[DFT (PBEsol)] CaZnGa3 in I-4m2 (remark: without LO-TO splitting): highest-frequency Γ mode without LO–TO splitting = 248 1/cm
[TM] W2AlGaS8 in Cm, no. 8, [010]–[100] shear strain: +4.5% (remark: doubtful: the gap is so narrow that the bands may be crossed or inverted): theoretical smallest valence-to-conduction band gap at the same k-point = 0.500 eV
[r2SCAN+D3(BJ)] Ga2AlP3 in Cmc21, no. 36: mean electronic dielectric constant ε_∞ = 8.579, long-wavelength index of refraction (isotropic average) = 2.929
[DFT (LDA)] ordered Ta0.2Nb0.8N in P-6m2, no. 187: N(E) within ~0.2 eV of E_F = 0.115 states/eV per atom
[LDA (VWN)] TaTiRu3 in Cmcm, no. 63: N(E) within ~0.2 eV of E_F = 0.507 states/eV per atom
[hybrid DFT (HSE06)] ordered Mg0.6Zn0.4Se in R-3m, no. 166: lowest Γ-point phonon frequency excluding acoustic modes (imaginary reported as negative) = 40.39 1/cm
[DFT (PBEsol)] Mn3FeNi2 in P4/mmm, +3% biaxial strain in the (110) plane: magnetization M = 2.01 μB/atom
[rVV10] Nb2Te in P4/nmm, no. 129: average volume per atom = 22.4 Å³ per atom
[DFT (LDA)] Ca2HgPb in Fm-3m, no. 225, at the lattice parameters of Ca2HgGe: lowest Γ-point phonon frequency excluding acoustic modes (imaginary reported as negative) = 72.22 1/cm
[DFT (PBEsol)] SrBiS2Cl in C2/m, no. 12, at the lattice parameters of CaBiS2Cl: static dielectric constant ε_0 = 19.3
[DFT (r2SCAN)] Mg3ZnSeTe3 in Cm, no. 8 (remark: without LO-TO splitting): highest-frequency Γ mode without LO–TO splitting = 290 1/cm
[DFT (r2SCAN)] Hg6Se5Te in P3m1, no. 156: average volume per atom = 30.6 Å³ per atom
[DFT (PBEsol)] Hf2CAs in R3m: average volume per atom = 15.5 Å³ per atom
[TASK] CsLiS in P-6m2: effective mass of electrons = 0.43 m_0
[DFT (r2SCAN)] LiCrSe2 in R3m, no. 160: hole effective mass m_h* harmonically averaged over directions = 0.764 m_0, largest atomic spin magnetic moment = 3.050 Bohr magnetons
[MACE-MPA-0 (machine-learned potential)] Y2CoNiB2N2 in P-4m2 (remark: without LO-TO splitting): highest-frequency Γ mode without LO–TO splitting = 878 1/cm
[Hartree-Fock] Cu2ScAlSe4 in I-42m, no. 121: average volume per atom = 26.3 Å³ per atom
[AM05] Ti3Ta3Al2C4 in P3m1 (remark: doubtful: it includes the strain energy of another functional's geometry): E_form = -0.76 eV/atom
[PET-MAD-S 1.6 (machine-learned potential)] Mg2ZnCdS4 in I-4, no. 82: Θ_D (elastic) = 310.3 K
[PET-MAD-S 1.6 (machine-learned potential)] Al3AsSb2 in P3m1, no. 156: elastic tensor component C44 = 28.47 GPa, Hill-averaged Poisson ratio = 0.265, Vickers hardness (empirical model) = 4.639 GPa, speed of sound (longitudinal, polycrystalline) = 4.872 km s⁻¹, S-wave velocity of the polycrystalline material = 2.753 km s⁻¹, Θ_D (elastic) = 302.9 K
[DFT (r2SCAN)] Fr2Tl2IBr3 in Pm, no. 6: ρ_calc = 5.499 g/cm^3, mean distance to the closest neighbouring atom = 3.463 Å, cell length a = 8.773 Å, cell parameter along the b axis = 5.062 Å, c-axis length = 8.804 Å, conventional unit cell angle β = 109.4 °
[WC] MnHfF6 in R-3, no. 148 (remark: doubtful): effective mass of electrons = 2.06 m_0
[hybrid DFT (HSE06)] Ca2AuO2Br in R-3m, no. 166, -1.5% equibiaxial strain in (0001): average volume per atom = 19.6 Å³ per atom
[DFT (r2SCAN)] SiO2 in C2, no. 5, -2.4% equibiaxial strain in (010): average volume per atom = 14.4 Å³ per atom; vs observed: unstrained SiO2 (P3121): volume = 12.58 Å³/atom (diffraction)